Formula  Space group  System  lab value  Functional  Remark  Cell volume per atom [Å3/atom]
NiPtF6  R-3, No. 148  -  volume 12.00 Å³/atom (diffraction)  PET-OMat-S (machine-learned potential)  -  12.8
ordered ScIn0.5Al0.5O3  R3, No. 146  +1% biaxial strain in the (0001) plane  -  MACE-MPA-0 (machine-learned potential)  -  11.5
ordered PtPdGe0.5Si1.5  Pm, No. 6  -3% biaxial strain in the (001) plane  -  DFT (LDA)  -  14.4
pyrite-type MgTe2  Pa-3  +1.5% biaxial strain in the (111) plane  unstrained MgTe2 (Pa-3): volume 28.89 Å³/atom (diffraction)  DFT-r2SCAN  -  30.2
In7PAs6  R3m, No. 160  -  -  DFT-PBE  -  29.1
Cs2LaYZn2Te6  C2/m, No. 12  +1% uniaxial strain along [001]  -  PET-OMat-S (machine-learned potential)  -  39.4
L12 YAl3  Pm-3m  -  -  PET-OMat-S (machine-learned potential)  -  19.4
Cr3Si-type Nb3Al  -  +1% uniaxial strain along [110]  -  DFT-PBE  doubtful: the cells may differ in a second way, such as a distortion that only some of them made, so their differences needn't come from the stated change  17.5
Sc3SnC  Pm-3m  -  -  DFT-r2SCAN  -  18.5
ordered PbS0.2Se0.8  Immm, No. 71  +2.4% uniaxial strain along [001]  -  GFN1-xTB (tight binding)  -  25.5
ordered ReS1.5Te0.5  Imm2, No. 44  -  -  PBE+D3(BJ)  -  18.5
PtIn2  Fm-3m  -  volume 21.48 Å³/atom (diffraction)  DFT-PBEsol  -  21.8
β-Sn3N4  P63/m  -  -  PET-OMAD-S (machine-learned potential)  -  16.6
AuBi3  Pm-3m, No. 221  -  -  SevenNet-0 (machine-learned potential)  -  28.3
LaRe3Si2  P6/mmm, No. 191  +3% biaxial strain in the (0001) plane  -  DFT-PBEsol  -  17.6
alpha-GaN  -  at 10 GPa  GaN (P63mc) at ambient pressure: volume 11.52 Å³/atom (diffraction)  DFT-PBE  -  11.2
δ-Pd2Al3  -  -  -  DFT-r2SCAN  -  15.9
Hf2Se3Te  P3m1  -  -  PBE+D3(BJ)  -  25.4
MgCN2  R-3m, No. 166  -  -  MACE-MPA-0 (machine-learned potential)  -  11.5
β-Sn  -  -  volume 27.05 Å³/atom (diffraction)  r²SCAN+rVV10  -  27.1
W3TlO9  P6mm  -2.4% biaxial strain in the (10-10) plane  -  DFT-PBE  -  13.8
Co3NiSi8  Pm-3m, No. 221  -4.5% biaxial strain in the (110) plane  -  r²SCAN+rVV10  -  11.8
Ag2CuSn  P3m1, No. 156  at 2.5 GPa  -  PET-OMat-S (machine-learned potential)  -  18.0
zinc-blende GaAs  F-43m  -  volume 22.59 Å³/atom (diffraction)  DFT (LDA)  -  22.2